First-principles data

GGA-PBE predicts that ScCd2 [Fd-3m] has a mean density of states in a window of roughly ±0.2 eV centred on E_F of 1.127 states/eV per atom.

PBE+U gives Sr2CoFeF9 [P2_1] a net spin moment of 0.2 μ_B/atom.

GGA-PBE predicts that Al7P2As5 [R3m] has a volume of 23 Å^3/atom.

r²SCAN gives a sheet of BiSbSeTe2 (uniaxial strain of +4.5% in the sheet plane, transverse to the shortest primitive vector, no Poisson relaxation) an electron affinity of 4.9 eV.

CHGNet 0.3.0+D3(BJ) (machine-learned potential) predicts that SiO2 [C2] ((001) in-plane biaxial strain of -2%) has a volume of 17 Å^3/atom. Experiment gives unstrained SiO2 (P3221) a volume of 12.58 Å³/atom (298 K, diffraction).

GGA-PBE predicts that GaAs [P6_3/mmc] has a compression modulus of 69 GPa. In the lab, GaAs (F-43m) shows a bulk modulus of 75.5 GPa.

r²SCAN predicts that SrHf5 [P2/m] has a formation energy per atom of 0.4 eV/atom.

LDA gives CdSnO2 [P4/nmm] (at 1.5 GPa) an average electron effective mass of 0.61 m₀.

LDA predicts that MgFeO2 [P4/mmm] has a calculated electronic band gap of 0.0 eV.

r²SCAN predicts that Hf2TiGeO8 [P2] (remark: doubtful) has an average electron effective mass of 1.27 m₀.

GGA-PBEsol predicts that CoCu3 [R-3m] has a volume of 11 Å^3/atom.

PET-OMat-S (machine-learned potential) gives LiSc [P4/nmm] (17% unlike-species pairs, P4/nmm ordering) a volume of 22 Å^3/atom.